When Mg on the Zn site (Mg$_\text{Zn}$) in In$_2$Sr$_2$Zn [C2/m, No. 12] (1 in every 6 substituted) is calculated with r²SCAN, the lattice constant a is 11.94 Å, the lattice constant b is 4.851 Å, the lattice constant c is 12.04 Å, the mean distance from the doped site to its 4 nearest neighbours is 2.966 Å and the change in volume per atom is 1.461 %. When Hf$_4$S$_3$Se$_4$Te [Pm, No. 6] is calculated with r²SCAN+D3(BJ), the lattice constant a is 6.457 Å, the lattice constant b is 3.735 Å and the lattice constant c is 12.43 Å. When Sb on the P site (Sb$_\text{P}$) (site 1 of 2) in O$_{14}$P$_4$SrV$_2$ [P$\bar{1}$, No. 2] (1 in every 8 substituted) is calculated with GGA-PBEsol, the lattice constant a is 4.912 Å, the lattice constant b is 7.293 Å, the lattice constant c is 7.666 Å, the mean distance from the doped site to its 4 nearest neighbours is 1.909 Å and the change in volume per atom is 1.752 %. We ran r²SCAN on AgPd$_2$Sc$_2$ [P4/mbm, No. 127] and found that its lattice constant a is 7.412 Å, its lattice constant c is 3.350 Å, its density is 7.409 g/cm³, its mean distance to the nearest neighbour is 2.725 Å and its shortest distance between two atoms is 2.682 Å. When Mo$_3$Re$_2$S$_{10}$ [Cm, No. 8] is calculated with r²SCAN+D3(BJ), the lattice constant a is 17.80 Å, the lattice constant b is 3.150 Å and the lattice constant c is 9.614 Å. When Al$_{11}$Ti$_5$ [P4mm, No. 99] is calculated with r²SCAN, the lattice constant a is 3.908 Å and the lattice constant c is 16.42 Å. We ran r²SCAN on Ag on the Zr site (Ag$_\text{Zr}$) in SZr [P4/nmm, No. 129] (1 in every 16 substituted) and found that its lattice constant a is 3.598 Å, its lattice constant c is 5.604 Å, its mean distance from the doped site to its 6 nearest neighbours is 2.795 Å and its change in volume per atom is 0.824 %. When B on the Si site (B$_\text{Si}$) in CrSiTe$_3$ [R$\bar{3}$, No. 148] (1 in every 6 substituted) is calculated with r²SCAN+D3(BJ), the lattice constant a is 6.785 Å, the lattice constant c is 20.00 Å, the mean distance from the doped site to its 4 nearest neighbours is 2.188 Å and the change in volume per atom is -4.011 %. We ran r²SCAN on Fe on the Ni site (Fe$_\text{Ni}$) (12-fold site) in Ni$_5$SiZr [P4/mmm, No. 123] (1 in every 20 substituted) and found that its lattice constant a is 3.685 Å, its lattice constant c is 6.451 Å, its mean distance from the doped site to its 12 nearest neighbours is 2.625 Å and its change in volume per atom is -0.247 %. We ran GGA-PBEsol on a Ca substitutional on Er (CaEr) in Pd2ErSi2 [I4/mmm, #139] (1/5 substitution) and found that its lattice constant a is 4.114 Å, its lattice constant c is 9.881 Å, its mean distance from the doped site to its 16 nearest neighbours is 3.180 Å and its change in volume per atom is 0.513 %. We ran GGA-PBEsol on Na5PuO6 [C2/m] and found that its lattice constant a is 5.786 Å, its lattice constant b is 9.939 Å and its lattice constant c is 5.715 Å. When Cd$_2$S$_3$SeZn$_2$ [P2, No. 3] is calculated with r²SCAN, the lattice constant a is 8.045 Å, the lattice constant b is 5.690 Å and the lattice constant c is 9.009 Å. We ran GGA-PBEsol on Fe on the Nb site (Fe$_\text{Nb}$) in monoclinic fergusonite LuNbO$_4$ (1 in every 4 substituted) and found that its lattice constant a is 6.773 Å, its lattice constant b is 10.73 Å, its lattice constant c is 4.954 Å, its mean distance from the doped site to its 4 nearest neighbours is 1.782 Å and its change in volume per atom is -2.130 %. When K on the Sr site (K$_\text{Sr}$) (9-fold site) in Ruddlesden–Popper O$_7$Sr$_3$V$_2$ (1 in every 12 substituted) is calculated with r²SCAN, the lattice constant a is 3.836 Å, the lattice constant c is 20.17 Å, the mean distance from the doped site to its 9 nearest neighbours is 2.727 Å and the change in volume per atom is 0.865 %. We ran rVV10 on FeNbS$_5$ [P2$_1$/m, No. 11] and found that its lattice constant a is 8.755 Å, its lattice constant b is 3.387 Å, its lattice constant c is 9.594 Å, its density is 3.952 g/cm³, its mean distance to the nearest neighbour is 2.259 Å and its β of the conventional cell is 114.1 °. We ran HSE on K$_2$Se$_3$Sn [P$\bar{1}$, No. 2] and found that its lattice constant a is 6.975 Å, its lattice constant b is 7.728 Å and its lattice constant c is 8.794 Å. When Sb on the As site (Sb$_\text{As}$) in AsBiSe$_3$ [R3m, No. 160] (1 in every 7 substituted) is calculated with r²SCAN+rVV10 (remark: doubtful: the cells may differ in a second way, such as a distortion that only some of them made, so their differences needn't come from the stated change), the lattice constant a is 4.054 Å, the lattice constant c is 28.89 Å, the mean distance from the doped site to its 6 nearest neighbours is 2.954 Å and the change in volume per atom is 5.674 %. When Cr on the vanadium site (Cr$_\text{V}$) in Pt$_2$S$_6$V [P$\bar{3}$m1, No. 164] (1 in every 4 substituted) is calculated with r²SCAN+rVV10, the lattice constant a is 3.496 Å, the lattice constant c is 15.63 Å, the mean distance from the doped site to its 6 nearest neighbours is 2.406 Å and the change in volume per atom is -0.726 %. We ran r²SCAN on N on the S site (N$_\text{S}$) in Ba$_2$BiCa$_2$SSb [I4mm, No. 107] (1 in every 5 substituted) and found that its lattice constant a is 5.188 Å, its lattice constant c is 18.20 Å, its mean distance from the doped site to its 4 nearest neighbours is 2.356 Å and its change in volume per atom is -2.796 %. When Ba3MgAg2 [P4/mmm] is calculated with r²SCAN, the lattice constant a is 4.118 Å and the lattice constant c is 12.90 Å. We ran r²SCAN on B on the O site (B$_\text{O}$) in pyrite-type MgO$_2$ (with 6.25% boron) and found that its lattice constant a is 4.892 Å, its mean distance from the doped site to its nearest neighbour is 1.261 Å and its change in volume per atom is 3.628 %. When La$_3$RuTe [C2/m, No. 12] is calculated with r²SCAN (remark: doubtful: the cell's symmetry or starting geometry may have kept it from a lower structure), the lattice constant a is 12.49 Å, the lattice constant b is 4.417 Å and the lattice constant c is 11.47 Å. We ran r²SCAN on vanadium on the W site in C$_4$Ti$_3$W [I4/mmm, No. 139] (1 in every 4 substituted) and found that its lattice constant a is 4.312 Å, its lattice constant c is 8.630 Å, its mean distance from the doped site to its 6 nearest neighbours is 2.143 Å and its change in volume per atom is -0.725 %. When CrW$_8$ [I4/mmm, No. 139] is calculated with r²SCAN, the lattice constant a is 9.409 Å and the lattice constant c is 3.145 Å. We ran GGA-PBEsol on Al on the Si site (Al$_\text{Si}$) (5-fold site) in IrSi$_3$Tb [I4mm, No. 107] (1 in every 15 substituted) and found that its lattice constant a is 4.157 Å, its lattice constant c is 9.780 Å, its mean distance from the doped site to its 5 nearest neighbours is 2.566 Å and its change in volume per atom is 0.754 %. We ran r²SCAN on Sb on the Ge site (Sb$_\text{Ge}$) in AlGePSr$_2$ [P2$_1$/m, No. 11] (1 in every 8 substituted) and found that its lattice constant a is 7.543 Å, its lattice constant b is 4.277 Å, its lattice constant c is 9.431 Å, its mean distance from the doped site to its 2 nearest neighbours is 2.727 Å and its change in volume per atom is 0.832 %. We ran GGA-PBEsol on Pt on the Ir site (Pt$_\text{Ir}$) (site 2 of 2) in CrIr$_6$Ti [P4/mmm, No. 123] (1 in every 24 substituted) and found that its lattice constant a is 5.386 Å, its lattice constant c is 3.803 Å, its mean distance from the doped site to its 12 nearest neighbours is 2.709 Å and its change in volume per atom is 0.223 %. We ran r²SCAN on B$_3$LiN$_6$Sr$_4$ [Im$\bar{3}$m, No. 229] and found that its lattice constant a is 7.445 Å. As measured, it has a = 7.456 Å (X-ray diffraction). When Au substituting for Fe in Cr3Fe3GeAs2 [P31m] (1 in 9) is calculated with GGA-PBEsol (remark: doubtful), the lattice constant a is 6.008 Å, the lattice constant c is 3.678 Å, the mean distance from the doped site to its 12 nearest neighbours is 2.697 Å and the change in volume per atom is 3.548 %. We ran r²SCAN on PPt$_3$Sr [C2/m, No. 12] and found that its lattice constant a is 8.256 Å, its lattice constant b is 8.252 Å and its lattice constant c is 5.413 Å. We ran HSE on GaAs [P42/mnm] and found that its lattice constant a is 6.944 Å, its lattice constant c is 4.020 Å, its density is 4.957 g/cm³, its mean distance to the nearest neighbour is 2.446 Å and its shortest distance between two atoms is 2.446 Å. Measurements on GaAs (cubic, F-43m) find a density of 5.3 g/cm³ (single crystal). We ran HSE on AgLaSeSrTe$_2$ [Cmcm, No. 63] and found that its lattice constant a is 4.496 Å, its lattice constant b is 14.66 Å and its lattice constant c is 11.23 Å.